First-principles data

the magnesium tin zinc oxide MgSnZn4O6 (space group P3m1, trigonal) was studied in HSE06@PBE, where its computed E_gap equals 0.72 eV. Within rSCAN, ZnSn2GeO4 (space group Cm, monoclinic) ((100) in-plane biaxial strain of +2.4%) is found to have a computed E_gap of 1.54 eV. Within HSE06@PBE, zinc-blende MgSe is found to have a computed E_gap of 3.55 eV. When it is measured, the band gap is 4.05 eV (zinc blende, 300 K). Within HSE06@PBE, an atomically thin sheet of In2SeS is found to have a computed E_gap of 2.55 eV. Within rev-vdW-DF2, the tungsten molybdenum sulfide WMoS4 (space group P-6m2, hexagonal) (+1.5% [0001] uniaxial strain, lateral dimensions fixed) is found to have a computed E_gap of 0.95 eV. Experimentally, unstrained WMoS4 (alloy, P63/mmc) has a band gap of 1.4 eV (photoluminescence at ambient conditions). An atomically thin sheet of Sb4SeTe5 was studied in DFT (PBEsol), where its computed E_gap equals 0.52 eV. Within HSE06@PBE, the tungsten oxide WO3 (space group P4/nmm, tetragonal) (+0.75% uniaxial strain parallel to [001]) is found to have a computed E_gap of 2.21 eV. Measurements on WO3 (P21/c) find a band gap of 2.8 eV (n-type). KYS2 (space group R-3m) was studied in HSE06@PBE, where its computed E_gap equals 3.43 eV. When KYS2 (R-3m) is measured, the band gap is 4.01 eV (doped, band edge in photoluminescence excitation). Within DFT (PBE), LaNdCuO4 (space group I4mm) (-1.6% uniaxial strain along [110]) is found to have a computed E_gap of 0.00 eV. the tungsten molybdenum oxide WMoO6 (space group P4mm, tetragonal) ((001) in-plane biaxial strain of -0.5%) was studied in PBEsol0, where its computed E_gap equals 1.87 eV. In4As3Sb (space group Cm, monoclinic) (+0.8% uniaxial strain parallel to [100]) was studied in SCAN, where its computed E_gap equals 0.00 eV. Within r2SCAN+D3(BJ)-ATM, ZrNbCN (space group P4/mmm, tetragonal) (P4/mmm-ordered, unlike-pair fraction 33%) is found to have a computed E_gap of 0.00 eV. Within HSE06@PBE, ZrSiC2 (space group R3m, rhombohedral) (+2.25% uniaxial strain parallel to [0001]) is found to have a computed E_gap of 1.73 eV. intermetallic MnRh2Ti (space group Fm-3m, cubic) was studied in DFT (PBEsol), where its computed E_gap equals 0.00 eV. NiWO4 (space group P2/c) (spins ferromagnetic) was studied in PBE+U, where its computed E_gap equals 2.15 eV. As measured, NiWO4 (monoclinic wolframite, P2/c) has a band gap of 3.0 eV (powder, 300 K, optical absorption). Within GFN1-xTB (tight binding), GeSi5C5Sn (space group P3m1) (+1% biaxial strain in the (0001) plane) is found to have a computed E_gap of 0.00 eV. Within HSE06@PBE, TlInS2-II (space group R-3m, rhombohedral) (sheared by +2.25% between the [0001] and [11-20] axes) is found to have a computed E_gap of 0.97 eV. Measurements on unstrained TlInS2 (C2/c) find a band gap of 2.2 eV (indirect). WSTe (space group P-6m2, hexagonal) (constrained to the ReSTe lattice) was studied in PBE+D3(BJ) (remark: doubtful: the gap is so narrow that the bands may be crossed or inverted), where its computed E_gap equals 0.05 eV. the bismuth scandium aluminum oxide Bi2ScAlO6 (space group P4/mmm, tetragonal) was studied in DFT (PBE), where its computed E_gap equals 0.95 eV. Al4TeSeS2 (space group Fmm2, orthorhombic) was studied in r2SCAN meta-GGA, where its computed E_gap equals 0.00 eV. Within rev-vdW-DF2, WMo3SeTe7 (space group Pm, monoclinic) ((001) in-plane biaxial strain of +1.6%) is found to have a computed E_gap of 0.00 eV. Zr4CdGeC2 (space group P-6m2, hexagonal) was studied in DFT (PBE), where its computed E_gap equals 0.00 eV. Within HSE06@PBE, ZnTe (space group P63mc) (+0.75% uniaxial strain along [11-20]) is found to have a computed E_gap of 2.22 eV. In experiments on unstrained ZnTe (F-43m), the band gap is 2.39 eV (2 K). the tin tungsten oxide SnWO5 (space group Pmn21, orthorhombic) was studied in HSE06@PBE, where its computed E_gap equals 2.66 eV. Within DFT (PBEsol), ZnGeN2 (space group P21/c, monoclinic) is found to have a computed E_gap of 1.63 eV. In experiments on ZnGeN2 (Pna21), the band gap is 3.2 eV. the barium mercury gallium oxide Ba2HgGa2O6 (space group R-3m, rhombohedral) was studied in HSE06@PBE, where its computed E_gap equals 2.14 eV. CdZn3Se2Te2 (space group Pm, monoclinic) was studied in DFT (PBEsol), where its computed E_gap equals 0.56 eV. Within HSE06@PBE, HfSiO4 (space group R-3m, rhombohedral) ((0001) in-plane biaxial strain of +1.5%) is found to have a computed E_gap of 6.31 eV. Experimentally, unstrained HfSiO4 (amorphous) has a band gap of 6.0 eV. Within GW (G0W0@PBE), wurtzite MgS (space group P63mc, hexagonal) ((0001) in-plane biaxial strain of +1.6%) is found to have a computed E_gap of 4.88 eV. Within DFT (PBEsol), InAlPSb (space group Pmm2) (+2.25% uniaxial strain along [100]) is found to have a computed E_gap of 0.41 eV. Ga4PAsSb2 (space group Cm, monoclinic) was studied in SCAN, where its computed E_gap equals 0.00 eV. An atomically thin sheet of InCr3O4Cl4 (-1.5% in-plane biaxial strain) was studied in DFT (PBE), where its computed E_gap equals 1.20 eV.